Hf2NbCN (R3m) was studied in PET-MAD-S 1.6 (machine-learned potential), where its bulk modulus equals 194 GPa.

Within DFT-LDA, Sr2IrPtN2 (Pmmm) is found to have a volume of 18 Å³/atom.

In the lab, In2O3 (Ia-3) shows a highest zone-centre phonon of 636 cm⁻¹ (at 10 K, by Raman spectroscopy, on a single crystal). Within PET-OMat-S (machine-learned potential), Rh2O3(II)-type In2O3 (remark: without LO-TO splitting) is found to have a highest zone-center phonon frequency of 579 cm-1.

Mo3Co (Cmmm, no. 65) was studied in r2SCAN+rVV10, where its volume equals 14 Å³/atom.

Within PET-OMAD-S (machine-learned potential), TiSnTe4 (I-4, no. 82) is found to have a bulk modulus of 16 GPa.

As measured, Mg2Si (Fm-3m) has a thermal conductivity of 7.9 W/(m K) (antifluorite, lattice part). Within GGA-PBEsol, Mg2Si (Fm-3m) is found to have a mean lattice thermal conductivity at 300 K of 11.08 W/(m K) and a mean lattice thermal conductivity at 300 K with a single isotope of each element of 11.81 W/(m K).

Within DFT-LDA, Cs2KYNb2O8 (P3m1, no. 156) is found to have a mean electron effective mass of 0.93 m_e.

AgInSiTe4 (I-4, no. 82) was studied in r2SCAN+D3(BJ), where its formation energy equals -0.2 eV/atom.

Mg2Zn3Se5 (I4/mmm, no. 139) was studied in GGA-PBEsol, where its volume equals 19 Å³/atom.

Bi3SbS4Br4 (P1) (+1.2% biaxial strain in the (100) plane) was studied in HSE06+D3(BJ), where its calculated smallest direct gap equals 2.383 eV, its energy relative to the unstrained cell equals 1.382 meV/atom and its mean in-plane stress, positive in tension equals 0.682 GPa.

Within r2SCAN+rVV10, Ge2STe3 (Cm, no. 8) (+0.8% biaxial strain in the (001) plane) (remark: doubtful: a label or description may not fit the structure that was computed) is found to have a calculated smallest direct gap of 0.351 eV.

SrS2 (I4/mcm, no. 140) (at 1.5 GPa) was studied in GGA-PBEsol, where its lowest optical phonon at the zone centre (negative if imaginary) equals 46.41 cm⁻¹, its mean lattice thermal conductivity at 300 K equals 5.043 W/(m K), its lattice thermal conductivity across the c axis at 300 K equals 5.058 W/(m K), its lattice thermal conductivity along the c axis at 300 K equals 5.013 W/(m K) and its mean lattice thermal conductivity at 300 K with a single isotope of each element equals 5.071 W/(m K).

YWN3 (Pm) was studied in PBEsol on HSE06 bands + SOC, where its electron mobility at 300 K (mean over directions) equals 93.86 cm²/(V s), its electron mobility at 300 K (in the strained plane, on average) equals 126.8 cm²/(V s), its electron mobility at 300 K (normal to the strained plane) equals 27.89 cm²/(V s), its hole mobility at 300 K (mean over directions) equals 72.34 cm²/(V s), its hole mobility at 300 K (in the strained plane, on average) equals 92.83 cm²/(V s) and its hole mobility at 300 K (normal to the strained plane) equals 31.35 cm²/(V s).

Within HSE, Cu2HgSiSe2Te2 (Fmm2) is found to have a calculated band gap of 0.7 eV.

Within r²SCAN, Zn3Cd (R-3m, no. 166) is found to have a density of 7.772 g/cm³, a mean distance to the nearest neighbour of 2.709 Å, a lattice constant a of 2.953 Å, a lattice constant c of 26.19 Å and a mean distance from the Cd site to its 12 nearest neighbours of 2.924 Å.

H5NCl2 (Imm2) was studied in rVV10, where its shear modulus (Hill average) equals 5.49 GPa, its Young's modulus (Hill average) equals 14.87 GPa and its Poisson's ratio (Hill average) equals 0.355.

Mg2PtCu (Fm-3m, no. 225) was studied in rSCAN (remark: doubtful: it includes the strain energy of another functional's geometry), where its formation energy equals -0.5 eV/atom.

Within GGA-PBEsol, AuGe2 (C2/c, no. 15) is found to have a volume of 18 Å³/atom.

Within HISS, Al5P4Sb (R3m) is found to have a calculated smallest direct gap of 1.798 eV.

Within r²SCAN, In2AlN3 (P-3m1, no. 164) (+0.8% biaxial strain in the (0001) plane) (remark: without LO-TO splitting) is found to have a highest zone-center phonon frequency of 621 cm-1.

CaIr2O6 (P-31m, no. 162) (on the lattice of BaIr2O6) was studied in GGA-PBEsol, where its net magnetic moment equals 0.2 μB/atom.

Rb5AuO2Te (P4/mmm) was studied in GGA-PBEsol (remark: doubtful), where its hole mass (harmonic mean over directions) equals 1.971 m_e.

Al2Tl2SSe3 (P3m1, no. 156) was studied in GGA-PBEsol, where its formation energy equals -0.7 eV/atom.

Hf3ZrSn2C2 (P3m1, no. 156) was studied in r²SCAN, where its density equals 10.53 g/cm³, its mean distance to the nearest neighbour equals 2.479 Å, its lattice constant a equals 3.347 Å, its lattice constant c equals 14.44 Å and its mean distance from the Sn site to its 12 nearest neighbours equals 3.207 Å.

Within M06-SX, GePb10C (P3m1, no. 156) is found to have a calculated band gap of 0.0 eV.

In experiments on CuAlS2 (I-42d), a = 5.323, c = 10.44 Å (chalcopyrite, 298 K) and the density is 3.47 g/cm³ (chalcopyrite). Within GGA-PBEsol, chalcopyrite CuAlS2 is found to have a lattice constant a of 5.258 Å, a lattice constant c of 10.46 Å, a density of 3.552 g/cm³, a mean distance to the nearest neighbour of 2.269 Å, a shortest distance from Al to its first shell of neighbours of 2.266 Å and a longest distance from Al to its first shell of neighbours of 2.266 Å.

Within MACE-MPA-0 (machine-learned potential), Y2PdN2 (I4/mmm) is found to have an elastic constant C44 of 50.71 GPa, a Poisson's ratio (Hill average) of 0.270, a longitudinal speed of sound in a polycrystal of 5.684 km/s, a transverse speed of sound in a polycrystal of 3.191 km/s and an elastic Debye temperature of 426.6 K.

Ru3Mo3N4 (P4mm, no. 99) (on the lattice of Nb3Mo3N4) was studied in HSE, where its density of states within about 0.2 eV of the Fermi level equals 0.396 states/eV per atom, its spin polarisation near the Fermi level equals -38.34 % and its largest spin moment on one atom equals 1.232 μB.

Within HISS, WRh2Cu (I4/mmm, no. 139) is found to have a density of states within about 0.2 eV of the Fermi level of 0.326 states/eV per atom and a mean Fermi velocity of 7.292 10⁵ m/s.

Within r²SCAN, SnHfSi2O7 (C2, no. 5) is found to have a highest zone-centre vibration of the computed cell of 1023 cm⁻¹.

MgGeTeO6 (P312, no. 149) was studied in SevenNet-l3i5+D3(BJ) (machine-learned potential), where its volume equals 11 Å³/atom.

NbVF6 (I4/mmm, no. 139) was studied in HISS, where its net magnetic moment equals 0.0 μB/atom.